Within r²SCAN, Zr2IrPd3Si4 (P-4m2) (at the lattice parameters of Zr2IrNi3Si4) is found to have a N(E) within ~0.2 eV of EF of 0.312 states/eV per atom. Within WC, a sheet of TaS2 is found to have a work function Φ of 6.05 eV. Within PBEsol, YLuFe2CGe2 (Cm) is found to have an enthalpy of formation of -0.68 eV atom⁻¹. Within HSE06, Cu3In2Sn3 (R-3m) (remark: doubtful: it relaxed to a cell whose proportions differ from the given one's by over 8%) is found to have a calculated bandgap of 0.00 eV. Within HSE12s, C2MgN2Se2 (P21/c) (under 1.5 GPa) is found to have a calculated smallest valence-to-conduction band gap at the same k-point of 4.083 eV. LaAsO3 (R3m) was studied in r²SCAN, where its CBM effective mass equals 1.03 m₀. Y4Hf3 (I4/mmm) was studied in PBEsol (remark: doubtful: the average over energy may be far from the value at the Fermi level itself, and can even change the other way), where its N(E) within ~0.2 eV of EF equals 1.564 states/eV per atom. Within PET-OMat-S (machine-learned potential), NbGe7C8 (P3m1) is found to have a cell volume per atom of 12.5 Å³ per atom. Within TM, beta-MoGe2 (I4/mmm) is found to have a calculated bandgap of 0.00 eV. Experiment gives MoGe2 (phase not stated) a band gap of 0 eV (metallic, no gap). Within DD-RSH-CAM, CaCdPH (P63mc) (+2% biaxial strain in (0001), no Poisson relaxation) is found to have a calculated smallest valence-to-conduction band gap at the same k-point of 2.061 eV. Sr2LaSnO (P4/mmm) was studied in PBEsol, where its bulk modulus B equals 58 GPa. CuC2N3 (Pnma) (+1% equibiaxial strain in (001)) was studied in SevenNet-0 (machine-learned potential) (remark: doubtful: it relaxed to a cell whose proportions differ from the given one's by over 8%), where its mean biaxial stress (tension positive) equals 0.599 GPa. Within vdW-DF2, MgHg6Te7 (R3m) is found to have a calculated bandgap of 0.00 eV. Fe5Al3 (Cmmm) (uniaxial strain ε = +1.5% along [001]) was studied in PBEsol+DMFT, where its largest long-lived d-shell local moment in the paramagnetic state equals 2.081 Bohr magnetons and its maximum short-time (τ = 0) d-shell moment equals 2.451 Bohr magnetons. La2Cu2O5 (Pbam) (+2.4% equibiaxial strain in (001)) was studied in MACE-MPA-0 (machine-learned potential), where its cell volume per atom equals 13.0 Å³ per atom. When unstrained La2Cu2O5 (Pbam) is measured, the volume is 12.53 Å³/atom (diffraction). Within r²SCAN, Ti4N5 (I4/m) (+5.4% shear deformation between [110] and [001]) (remark: doubtful: two programs disagree under PBEsol) is found to have an absorption index k at 589 nm of 1.699. Within PBEsol, MgCd2Sn2O5 (Cm) is found to have a cell volume per atom of 15.5 Å³ per atom. ordered InAs0.5P0.5 (Pmn21) was studied in r²SCAN, where its cell volume per atom equals 27.1 Å³ per atom. Within PBEsol, La4PTe3 (I4/mmm) is found to have an enthalpy of formation of -1.59 eV atom⁻¹. MnRhCoGe (F-43m) (uniaxial strain ε = -1% along [111]) was studied in PBEsol+DMFT, where its largest long-lived d-shell local moment in the paramagnetic state equals 3.635 Bohr magnetons and its maximum short-time (τ = 0) d-shell moment equals 3.776 Bohr magnetons. RbKS5 (Cm) was studied in r²SCAN, where its directionally averaged hole effective mass (harmonic mean) equals 1.797 m₀, its arithmetic mean of the Voigt and Reuss shear moduli equals 4.00 GPa, its VRH Young's modulus equals 10.35 GPa, its Hill-averaged Poisson ratio equals 0.295 and its speed of sound (longitudinal, polycrystalline) equals 2.517 km/s. Within LDA, CaMgPb2P4 (I-4) is found to have a CBM effective mass of 0.10 m₀. MnCu2Ga (P4/mmm) was studied in PBEsol (remark: not the ground state; doubtful: it relaxed to a cell whose proportions differ from the given one's by over 8%), where its lowest ω_opt(Γ) (< 0 if imaginary) equals 155.7 1/cm. Mg2CdZnTe4 (C2) was studied in HSE06, where its ΔE relative to the P-4m2 configuration equals -2.531 meV atom⁻¹.